| compound | symmetry | case | theory | remark | result | measured |
|---|---|---|---|---|---|---|
| WZrO5 | I4mm | pressurized to 6 GPa | HSE06@PBE | - | calculated Eg (direct) 3.308 eV | - |
| GaB5N3P3 | Amm2 | pressurized to 0.5 GPa | PBE+D3(BJ) | - | a-axis length 6.592 Å; b 8.967 Å; cell length c 5.188 Å; mass density 2.802 g/cm3; average nearest-neighbor distance ⟨dNN⟩ 1.617 Å; shortest P–neighbor distance in the first coordination shell 1.757 Å | - |
| SnCuNi2 | P4/mmm | P4/mmm atomic arrangement with 33% mixed pairs | GGA-PBE | - | density of electronic states g(E) within roughly 0.4 eV on either side of the Fermi level 0.565 states/eV per atom; energy per atom referenced to the Fm-3m atomic arrangement 106.6 meV/atom | - |
| ordered Sn0.5Ge0.5 | I-4m2 | uniaxial strain ε = +2.4% along [110] | GFN1-xTB (tight binding) | - | V/N 20.2 A^3/atom | - |
| MoGe | P213 | - | PET-MAD-S 1.6 (machine-learned potential) | - | E_f -0.09 eV per atom | - |
| H3AlS3 | P212121 | - | GGA-PBE | - | mass density 2.068 g/cm3; average nearest-neighbor distance ⟨dNN⟩ 1.527 Å; a-axis length 6.565 Å; b 6.582 Å; cell length c 9.380 Å; mean radius of the first coordination shell around the sulfur site 1.378 Å | - |
| VNb2TaO10 | P-4 | - | GGA-PBEsol | - | calculated energy band gap 2.16 eV | - |
| AlGa3Sb2As2 | Pmm2 | - | r2SCAN meta-GGA | - | longest Al–neighbour distance in the first coordination sphere 2.634 Å | - |
| VHfSiGe | Pmm2 | +1.2% isotropic strain within the (001) plane | r2SCAN meta-GGA | - | density of electronic states g(E) within roughly 0.2 eV on either side of the Fermi level 0.513 states/eV per atom | - |
| Al2GaInN4 | Pm | - | PET-MAD-S 1.6 (machine-learned potential) | - | V/N 11.8 A^3/atom | - |
| CaSrRb2Br6 | P21/c | constrained to the Rb2SrPbBr6 lattice | r2SCANh | - | calculated energy band gap 5.68 eV | - |
| fluorite-type nickel disilicide | - | - | vdW-DF2 | - | density of electronic states g(E) within roughly 0.2 eV on either side of the Fermi level 0.325 states/eV per atom; average electron speed at the Fermi level 7.373 10⁵ m/s; Voigt–Reuss–Hill shear modulus 39.50 GPa; VRH Young's modulus 106.1 GPa; C11 145.6 GPa; C12 96.18 GPa | - |
| MoHfS2Te2 | P3m1 | +0.8% isotropic strain within the (0001) plane | rev-vdW-DF2 | - | a-axis length 3.520 Å; cell length c 13.15 Å; mass density 6.986 g/cm3; average nearest-neighbor distance ⟨dNN⟩ 2.601 Å; shortest Hf–neighbor distance in the first coordination shell 2.500 Å; longest Hf–neighbour distance in the first coordination sphere 2.500 Å | - |
| Pb3CdSe4 | C2/m | - | GGA-PBE | - | directionally averaged hole effective mass (harmonic mean) 0.240 m_0 | - |
| cubic perovskite cesium cadmium fluoride | - | (001)-plane biaxial strain: +2%, cell clamped out of plane | GGA-PBEsol | - | mean biaxial stress (tension positive) 2.652 GPa | - |
| ordered Ta0.5Nb0.5Co3 | P-6m2 | uniaxial strain ε = +1.5% along [11-20] | GGA-PBE | - | V/N 12.0 A^3/atom | - |
| K2Se3 | Cmc21 | - | GGA-PBE | - | calculated energy band gap 0.64 eV | - |
| Ru2CoNiSi8 | R3m | - | MACE-MPA-0 (machine-learned potential) | - | Voigt–Reuss–Hill shear modulus 19.91 GPa; VRH Young's modulus 57.43 GPa; C11 191.2 GPa; C12 142.7 GPa; C13 151.5 GPa; C33 230.1 GPa | - |
| Zr2AlAuO6 | Pmm2 | - | SevenNet-0 (machine-learned potential) | without LO-TO splitting | ω_max(Γ) 887 cm⁻¹ | - |
| hafnium germanate (HfGeO4) | I-4m2 | pressurized to 6 GPa | SevenNet-0+D3(BJ) (machine-learned potential) | - | V/N 12.1 A^3/atom | HfGeO4 (I41/a) at ambient pressure: volume 10.34 Å³/atom (diffraction) |
| Fe2BiAlO6 | R3 | constrained to the ScBiFe2O6 lattice | GGA-PBEsol | - | magnetic moment 0.60 μ_B/atom | - |
| Pt3Co2Rh | P4/mmm | uniaxial strain ε = -0.5% along [100] | GGA-PBE | - | V/N 13.9 A^3/atom | - |
| VCoSi | F-43m | - | vdW-DF2 | - | calculated Eg (direct) 1.028 eV | - |
| In5AlN6 | P3m1 | - | GGA-PBE | - | a-axis length 3.504 Å; cell length c 17.11 Å; mass density 6.254 g/cm3; average nearest-neighbor distance ⟨dNN⟩ 2.107 Å | - |